Computed values

HSE06+D3(BJ) run on LaLuTa2S8 (Cm, monoclinic), on the lattice of LaScTa2S8 finished: theoretical band gap = 1.46 eV
DFT (PBE) run on InAlO3 (P63/mmc, hexagonal), on the lattice of LuAlO3 finished: theoretical band gap = 1.73 eV
DFT-LDA run on Mg2PbP2 (P-4m2, tetragonal) finished: theoretical band gap = 0.00 eV
DFT (r2SCAN) run on SnO2, sheet finished: ionization energy = 8.73 eV
PBE+D3(BJ) run on Cu2SbCl (P3m1, trigonal) finished: volume = 21.9 Å^3/atom
DFT (PBE) run on Y2VB2 (P42/mnm) finished: largest on-site spin moment = 0.000 μB
DFT (PBE) run on MnFe6Co (P4/mmm), P4/mmm order with 0% unlike pairs finished: net magnetic moment μ = 2.04 μB per atom
DFT (PBE) run on B2 CoSi finished: volume = 10.8 Å^3/atom
WC run on Ti2MoN3 (P-3m1, trigonal), at 3 GPa finished: volume = 9.5 Å^3/atom
DFT (r2SCAN) run on alpha-NiS (P63/mmc, hexagonal) finished: volume = 13.1 Å^3/atom; vs observed: volume = 13.60 Å³/atom (diffraction)
DFT (r2SCAN) run on ZrPtSe4 (P-3m1, trigonal) (remark: doubtful: it includes the strain energy of another functional's geometry) finished: E_form = -0.99 eV/atom
DFT (PBE) run on SnSiGe8C2 (Cm), +1.6% biaxial strain in the (010) plane, other dimensions held finished: theoretical band gap = 0.00 eV
DFT (PBEsol) run on Pt6TiSi2 (P-6, hexagonal), -2% biaxial strain in the (0001) plane finished: volume = 14.6 Å^3/atom
DFT (r2SCAN) run on VO2 (I4/mmm, tetragonal), +0.5% biaxial strain in the (100) plane finished: volume = 23.4 Å^3/atom; vs observed: unstrained VO2 (P21/c): volume = 9.79 Å³/atom (diffraction)
DFT (PBE) run on YScO3 (P63/mmc, hexagonal) finished: volume = 13.7 Å^3/atom
DFT (PBEsol) run on Pd3Co3Sn2 (R-3m, rhombohedral) (remark: doubtful: it includes the strain energy of another functional's geometry) finished: E_form = -0.07 eV/atom
DFT-LDA run on TiTaNbC3 (P3m1, trigonal), +1.5% biaxial strain in the (10-10) plane finished: theoretical band gap = 0.00 eV
SCAN run on cubic SrF2 finished: electron effective mass = 0.52 m₀
PET-MAD-S 1.6 (machine-learned potential) run on anatase TiO2 (I41/amd, tetragonal), +1.2% uniaxial strain along [001] finished: strain energy per atom = 0.539 meV/atom, axial stress under uniaxial loading (tensile positive) = 1.304 GPa
DFT (PBE) run on GeGaSbTe4, sheet, +2.4% biaxial strain in its plane finished: strain energy per atom = 7.562 meV/atom, average in-plane stress (tensile positive) = 2.271 N/m
DFT (PBEsol) run on AuGaSn2O6 (R3, rhombohedral) (remark: doubtful) finished: average DOS within approximately ±0.2 eV of the Fermi level = 0.105 states/eV per atom
DFT-LDA run on Cd3Zn2O5 (R-3m, rhombohedral) finished: theoretical band gap = 0.00 eV; vs observed: Cd0.6Zn0.4O (alloy, Fm-3m): optical gap = 3.0 eV (film, Transmission and reflection)
DFT-LDA run on Li2PdI6 (I4/mmm, tetragonal) finished: volume = 31.7 Å^3/atom
HSE06@PBE run on Ba2CaMoO6 (Fm-3m), +3% biaxial strain in the (001) plane finished: theoretical smallest valence-to-conduction band gap at the same k-point = 3.864 eV